Computed values

## IrSbTe (P213, cubic)
r2SCAN results
formation energy: -0.48 eV per atom

## tetragonal RhTi
r2SCAN results
shear modulus: 53 GPa
Young's modulus: 145 GPa

## B2 FeTi
the RPA on formation and cohesion (on r2SCAN's orbitals) results
remark: from hcp Ti
formation energy by the RPA: -0.35 eV per atom
measured: formation enthalpy = -45 kJ/mol, or -0.233 eV per atom (at 298 K, by solution calorimetry)

## Ti4NbIn3 (I4/mmm)
r2SCAN results
computed band gap: 0.00 eV

## CuMnGaSe3 (I-42d)
r2SCAN+rVV10 results
bulk modulus: 66 GPa

## H11N2O8PS (P21, monoclinic)
the RPA on formation and cohesion (on r2SCAN's orbitals) results
formation energy by the RPA: -1.08 eV per atom
cohesive energy by the RPA: 3.73 eV per atom

## Ag2Pt(0001) surface (P-3m1, trigonal)
r2SCAN results
work function: 4.70 eV

## Cs2S2 (Immm), (010) surface
r2SCAN results
surface energy: 0.15 J/m²

## Ba3O7RuSn (Cmcm, orthorhombic)
r2SCAN results
shear modulus: 63 GPa
Young's modulus: 163 GPa

## Fe2Al9 (P21/c)
r2SCAN results
volume: 15.0 Å³ per atom

## Ba2Mg3H10 (C2/m)
HSE06 results
computed least direct gap: 4.48 eV

## gamma-H3NiZr
r2SCAN results
density: 6.45 g/cm³
energy above competing phases: -99 meV/atom
cohesive energy: 3.95 eV/atom
states at Fermi level: 0.25 per eV per atom

## NiSi2Zr(111) surface (Cmcm, orthorhombic), spin-restricted
r2SCAN results
surface energy: 1.62 J/m²

## Cd3LiRbS4 (Cm, monoclinic)
r2SCANh results
magnetic moment: 0.00 μB per atom

## CCr2LaSi2 (P4/mmm, tetragonal)
r2SCAN results
largest atomic moment: 1.54 μB
magnetisation: 0.00 T
size of the spin polarisation at Fermi level: 0.00 %
lead of parallel spins over the best other order: -11 meV per magnetic atom

## AgO2Pd (P2/m, monoclinic)
HSE06 with spin-orbit coupling results
excess of the least direct gap over the band gap by HSE06 with spin-orbit coupling: 0.41 eV
narrowing of HSE06's band gap by spin-orbit coupling: 0.00 eV

## Mn2Co3Al (P-3m1)
r2SCAN results
shear modulus: 117 GPa
Young's modulus: 294 GPa

## As2MoNi4 (P42/mnm, tetragonal)
PBEsol+DMFT at 600 K with a fixed double counting, paramagnetic results
paramagnet's gap by DMFT: 0.0 eV
mass enhancement by DMFT: 1.35
electronic heat capacity coefficient γ by DMFT, per formula unit: 12.3 mJ/(mol K²)
largest instantaneous local moment along one axis by DMFT: 1.89 μB
paramagnet's largest lasting local moment along one axis by DMFT: 0.28 μB

## CoO3Ti (R3c, rhombohedral)
r2SCAN+U results
magnetic moment: 0.00 μB per atom

## Ga2NV3 (P4132, cubic)
r2SCAN results
magnetic moment: 0.00 μB per atom

## AlBBaF2O3 (P-62c, hexagonal)
r2SCAN results
bulk modulus: 79 GPa

## Ge2PbPr2S8 (Cc, monoclinic)
r2SCAN results
volume: 24.9 Å³ per atom

## EuGaPt (Pnma, orthorhombic)
r2SCAN results
density: 11.12 g/cm³
energy above competing phases: -29 meV/atom
cohesive energy: 4.57 eV/atom
states at Fermi level: 0.98 per eV per atom

## NaCl-type BrLi
r2SCAN results
magnetic moment: 0.00 μB per atom

## AsCuS (Pbcn, orthorhombic)
r2SCAN results
formation energy: -0.23 eV per atom
measured: AsCuS (Pnma): formation enthalpy = -64.3 kJ/mol (at 298 K, by electromotive force measurements)

## layered CoLiO2
r2SCAN results
formation energy: -1.75 eV per atom
measured: formation enthalpy = -678.1 kJ/mol (powder, 298 K, high-temperature oxide melt drop solution calorimetry)

## NaCd2InTe4 (I-42m)
r2SCAN results
electronic permittivity by r2SCAN: 6.63

## Ga8Ni3Y3(123) surface (Immm, orthorhombic), spin-restricted
r2SCAN results
work function: 4.06 eV

## Al3Co3Si4 (Im-3m, cubic)
r2SCAN results
density: 4.73 g/cm³
energy above competing phases: 41 meV/atom
cohesive energy: 4.71 eV/atom
states at Fermi level: 0.27 per eV per atom

## Mn3Nb6O11 (P-3m1, trigonal)
r2SCAN results
density: 6.13 g/cm³
energy above competing phases: -37 meV/atom
cohesive energy: 6.35 eV/atom

## double perovskite MoO6Sr2Zn(112) surface (I4/m, tetragonal)
r2SCAN results
surface energy: 1.02 J/m²

## Ag4Sb2Sr (R-3m, rhombohedral)
derived from VASP (r2SCAN) and from the RPA on the volume (on r2SCAN's orbitals) results
shrinkage by the RPA: 3.2 %